Calculated properties

Ga4Rb4SiBr12 (space group P1, No. 1) / r2SCAN+rVV10 / volume 34.8 Å³ per atom
BiTl2Pd3 (space group P6/mmm, No. 191) / r2SCAN+rVV10 / volume 21.6 Å³ per atom
POBr9 (space group P63, No. 173) / r2SCAN+D4 / volume 33.8 Å³ per atom
BiInTeSe2 (space group R3m) / DFT-r2SCAN / volume 30.6 Å³ per atom
ReMo2KTe3 (space group P21/m, No. 11) / r2SCAN+rVV10 / volume 26.0 Å³ per atom
TlIn3AsP3 (space group Pmm2) / r2SCAN+rVV10 / volume 26.5 Å³ per atom
SrLi4Sb2 (space group R-3m, No. 166) / r2SCAN+rVV10 / volume 23.0 Å³ per atom
cesium hexachlorobismuthate(III) (space group Fm-3m, No. 225) / r2SCAN+rVV10 / volume 40.5 Å³ per atom [expt.: Cs3BiCl6 (C2/c): volume 36.04 Å³/atom (diffraction)]
KNi2Te3 (space group R-3m) / r2SCAN+rVV10 / volume 26.7 Å³ per atom
AgNaTe (space group P4/nmm, No. 129) / r2SCAN+rVV10 / volume 25.0 Å³ per atom
GaPd2Ca2 (space group C2/c, No. 15) / DFT-r2SCAN / volume 21.3 Å³ per atom
Sn3Sb2Te3 (space group P4/mmm) / DFT-PBE / volume 32.0 Å³ per atom
stannous tungstate (space group Cc, No. 9) / DFT-HSE06 / volume 13.9 Å³ per atom [expt.: SnWO4 (Pnna): volume 13.65 Å³/atom (diffraction)]
Be2CuNi2 (space group I4mm, No. 107) / DFT-r2SCAN / volume 9.3 Å³ per atom
Al2CF2 (space group P-3m1, No. 164) / r2SCAN+D4 / volume 13.0 Å³ per atom
Nb4CoP (space group P4/mcc) / r2SCAN+rVV10 / volume 15.5 Å³ per atom [expt.: volume 15.58 Å³/atom (diffraction)]